Simulation summary

According to harmonic phonons (r2SCAN+U, with PBEsol+U's Born charges), trirutile nickel tantalate has a r2SCAN+U frequency of the lowest zone-center optical mode (imaginary reported as negative) of 28 1/cm, a max. phonon frequency at q = 0 (r2SCAN+U, without NAC) of 886 1/cm, a minimum phonon frequency over cell-doubling q-points calculated with r2SCAN+U (negative values indicate imaginary modes) of 23 1/cm, a lowest phonon frequency ω_min in r2SCAN+U (negative if imaginary, otherwise set to 0) of 0 1/cm, a maximum phonon frequency ω_max calculated with r²SCAN+U of 886 1/cm and a ⟨ω_ph⟩ (r2SCAN+U) of 367 1/cm. At the r2SCAN level, the (10-1) surface of Sm(IO3)3 (space group P21/c) shows a surface energy per unit area of 0.40 J m⁻². According to the study of a defect (r2SCAN+rVV10, against HSE06's band edges, with one trapped carrier's self-interaction removed), Li vacancy in Li6ZnO4 (space group P42/nmc) has a defect formation energy at mid-gap under the most favorable growth conditions of -0.10 eV. At the r2SCAN level, LaYAu3 (space group Cmcm) shows a total magnetic moment per atom of 0.00 Bohr magnetons per atom. At the r2SCAN+rVV10 level, Al₂Se₂S (space group Cc) shows a total magnetic moment per atom of 0.00 Bohr magnetons per atom. At the r2SCANh level, ordered Cd₀.₁₂₅Zn₀.₈₇₅TiN₂ (space group P1) shows a computed band gap of 3.37 eV. At the r2SCAN level, Ca₂CdAs₂ (space group Cmc2₁) shows an atomic volume of 25.5 Å^3/atom. In experiments on it, the volume is 25.44 Å³/atom (296 K, diffraction). According to r2SCAN, Sc₄RuCu₃ (space group Im3̄m) has a ⟨γ⟩_Wulff of 1.53 J m⁻², a Wulff shape flatness of 1, an elongation of the Wulff shape of 1, a Wulff crystal sphericity of 0.95 and a formation energy at a particle size of 5 nm of -0.161 eV per atom. At the r2SCAN+U level, Sr₇Cu₈TiO₁₆ (space group I4/mmm) shows an incompressibility of 127 GPa. At the r2SCAN level, a (100)-oriented surface of zircon-type scandium arsenate (space group I4₁/amd) shows an electron affinity (semilocal DFT) of 3.60 eV and a semilocal ionization energy of 8.38 eV. According to HSEsol, Ca₅Pb₂VBr₁₆ (space group Cm) has an atomic volume of 33.9 Å^3/atom. At the r2SCAN level, defect chalcopyrite zinc thiogallate shows an enthalpy of formation of -0.89 eV per atom.